DFT results

ordered Mg0.5Zn0.5SiO3 [R3], under uniaxial strain of -2.4% in the [11-20] direction by DFT (r2SCAN) → mean atomic volume 8.8 Å³/atom
Ti4CN3 [Cmmm] by MACE-MPA-0 (machine-learned potential) → mean atomic volume 9.6 Å³/atom
Cs2PbCl3I3 [R3m] by DFT-PBE → mean atomic volume 43.7 Å³/atom
Hg4PbSiP4 [Amm2], at 3 GPa by DFT-PBEsol → mean atomic volume 19.6 Å³/atom
InPS2 [P-6m2] by SCAN → mean atomic volume 20.3 Å³/atom
ordered Hg0.5Zn0.5Se0.5Te0.5 [R3m], -3% biaxial strain parallel to (10-10) by Stillinger-Weber (force field) → mean atomic volume 27.4 Å³/atom
CdSc2SnO6 [P-6m2] by MACE-MPA-0 (machine-learned potential) → mean atomic volume 13.6 Å³/atom
AlB2-type YB2 by PET-OMAD-S (machine-learned potential) → mean atomic volume 11.8 Å³/atom [measured: volume 11.98 Å³/atom (diffraction)]
Zn2As2O7 [C2/m], +1% biaxial strain parallel to (010) by DFT-PBEsol → mean atomic volume 12.0 Å³/atom [measured: unstrained Zn2As2O7 (C2/c): volume 12.13 Å³/atom (240 K, diffraction)]
cubic SrTiO3 [Pm-3m], +2% biaxial strain in the (001) plane by DFT-PBEsol → mean atomic volume 12.1 Å³/atom [measured: unstrained SrTiO3 (Pm-3m): volume 11.91 Å³/atom (diffraction)]
ScYAl2O6 [P-3m1] by SevenNet-0 (machine-learned potential) → mean atomic volume 11.3 Å³/atom
W2MoO9 [P-3m1] by DFT-PBEsol → mean atomic volume 13.7 Å³/atom